{"compound": "NaIn2Cl3", "space_group": "Immm, orthorhombic", "method": "r²SCAN", "mean atomic volume [Å^3/atom]": 28.6}
{"compound": "PbLaN", "space_group": "P4/nmm, tetragonal", "method": "PBEsol", "mean atomic volume [Å^3/atom]": 25.0}
{"compound": "TiSi3O8", "space_group": "P2/m, monoclinic", "system": "biaxial ε∥ = +1%, (001) plane", "method": "SevenNet-0 (machine-learned potential)", "mean atomic volume [Å^3/atom]": 8.7}
{"compound": "FePtNi2Si5", "space_group": "Imm2, orthorhombic", "method": "r²SCAN", "remark": "doubtful", "mean atomic volume [Å^3/atom]": 13.5}
{"compound": "Sc3TiO2", "space_group": "P63/mmc, hexagonal", "system": "P = 6 GPa", "method": "PBEsol", "mean atomic volume [Å^3/atom]": 13.4}
{"compound": "CsLuCl2Br2", "space_group": "R3m, rhombohedral", "method": "SevenNet-l3i5 (machine-learned potential)", "mean atomic volume [Å^3/atom]": 34.8}
{"compound": "ZnP2", "space_group": "Pna21", "expt.": "ZnP2 (P43212): volume 19.82 Å³/atom (diffraction)", "method": "r²SCAN", "mean atomic volume [Å^3/atom]": 19.6}
{"compound": "CaMg3La2Ni4", "space_group": "C222, orthorhombic", "method": "N12", "mean atomic volume [Å^3/atom]": 20.2}
{"compound": "Cs3Cl2Br", "space_group": "P-6m2, hexagonal", "system": "[0001] axis strained uniaxially by +1.6%", "method": "PBEsol", "mean atomic volume [Å^3/atom]": 42.7}
{"compound": "Sc4Pd2AgIn", "space_group": "R-3m, rhombohedral", "system": "biaxial ε∥ = -1%, (11-20) plane", "method": "PET-OMat-S (machine-learned potential)", "mean atomic volume [Å^3/atom]": 19.6}
{"compound": "RuNi5Cu2", "space_group": "P-6m2, hexagonal", "system": "P = 10 GPa", "method": "PBEsol", "mean atomic volume [Å^3/atom]": 10.7}
{"compound": "ruthenium(VIII) oxide", "space_group": "C2/c, monoclinic", "system": "biaxial ε∥ = -1%, (001) plane", "method": "LDA", "mean atomic volume [Å^3/atom]": 13.0}